Computed values

At the PET-MAD-S 1.6 (machine-learned potential) level, thallium iodide (space group Cmcm) shows a volume of 40.1 Å3/atom. Measurements on TlI (Cmcm) find a volume of 38.86 Å³/atom (diffraction).

At the DFT-PBEsol level, Pd₃Zn₃SnGe (space group Pm) shows a unit-cell parameter a of 4.722 Å, a b of 4.469 Å, a c of 5.790 Å, a mass density of 9.609 g/cm3, a ⟨dNN⟩ of 2.655 Å and a conventional unit cell angle β of 91.57 °.

According to DFT-PBE, matlockite-type SrFCl (space group P4/nmm) has a lowest zone-center optical phonon frequency (negative if imaginary) of 99.23 cm⁻¹, a mean clamped-ion dielectric constant of 2.864, a long-wavelength index of refraction (isotropic average) of 1.692 and a Δn (ne − no) of -0.018. Experiment gives it an electronic permittivity of 2.645 (along c) and a refractive index of 1.627 (tetragonal, at 589 nm, along c).

According to HSEsol, CdAlGaS₄ (space group I4̄) (ε_biax = -3% in the (110) plane, all other strains zero) has a calculated energy band gap of 3.47 eV.

At the DFT-PBEsol level, full-Heusler Co₂FeAl shows a DOS within ~0.2 eV of EF of 0.275 states/eV per atom, a ⟨vF⟩ of 6.083 10⁵ m/s, a spin polarisation near the Fermi level of 56.58 % and a largest local magnetic moment (spin contribution) of 2.693 Bohr magnetons. Measurements on CoFe0.5Al0.5 (Pm-3m) find an ordered moment of 2.68 μB (film, 10 nm, for Fe, 300 K, XMCD sum rules).

According to DFT (LDA), SnSi4C5 (space group Imm2) (-1% biaxial strain in the (001) plane) has a harmonic mean of the directional hole effective masses of 0.582 m₀.

According to DFT (LDA), IrCo₃Si₈ (space group Cmmm) has a mass density of 6.379 g/cm3, a ⟨dNN⟩ of 2.289 Å, a unit-cell parameter a of 7.554 Å, a b of 10.84 Å, a c of 3.774 Å and a mean bond length between the Ir site and its 8 nearest neighbours of 2.419 Å.

At the DFT-PBE level, lanthanum lutetium oxide (space group P3m1) shows a calculated energy band gap of 4.23 eV. In experiments on LaLuO3 (Pnma), the optical gap is 5.6 eV (at an unstated temperature, on a single crystal).

According to DFT-PBE, PbCd₂S₃ (space group Cc) (P1 ordering) has an energy difference ΔE with respect to the Imm2 ordered configuration of -1.634 meV atom⁻¹.

At the DFT-PBE level, InGaNAs (space group P3m1) shows a DOS within ~0.2 eV of EF of 0.106 states/eV per atom.

At the DFT-r2SCAN level, a freestanding sheet of Sn₂S₃Se (uniaxial Δa/a0 = +1.5%, with a the shortest lattice vector) shows an E_vac − E_CBM of 5.29 eV.

At the DFT-PBEsol level, W₄MoN₅ (space group P6̄m2) (ε_biax = +1.6% in the (0001) plane, all other strains zero) shows a direction-averaged in-plane stress σip (positive for tension) of 12.64 GPa.